{"formula": "CuCd2InS4", "sg": "I-42m", "case": "(100) surface, 5.6 Å film", "xc": "HSE06", "calculated band gap [eV]": 2.11}
{"formula": "YPtPdIn", "case": "film with its surfaces parallel to the (110) planes, ≈12 Å thick, In → Ga substitution at the outermost In sites", "xc": "HISS", "calculated band gap [eV]": 0.00}
{"formula": "CrIr2", "sg": "Cmcm", "case": "(001) surface, 4.2 Å film", "xc": "HSE12", "calculated band gap [eV]": 0.00}
{"formula": "LaScO3 (001) surface", "sg": "P2_1/m, #11", "case": "slab thickness = 19.2 Å", "xc": "HSE06", "calculated band gap [eV]": 4.83, "expt.": "bulk LaScO3 (Pnma): band gap = 6.0 eV (onset of optical conductivity)"}
{"formula": "IrCo5 (10-10) surface", "sg": "P-62m, #189", "case": "slab thickness = 3.8 Å", "xc": "HSE06", "calculated band gap [eV]": 0.00}
{"formula": "Cd2Zn3STe4 (11-20) surface", "sg": "R3m, #160", "case": "slab thickness = 4.3 Å", "xc": "HISS", "calculated band gap [eV]": 3.45}
{"formula": "HfTa4Nb5 (101) surface", "sg": "P4/mmm, #123", "case": "slab thickness = 6.4 Å", "xc": "HISS", "calculated band gap [eV]": 0.00}
{"formula": "Mg2SeTe", "sg": "R-3m", "xc": "HISS", "calculated band gap [eV]": 1.52}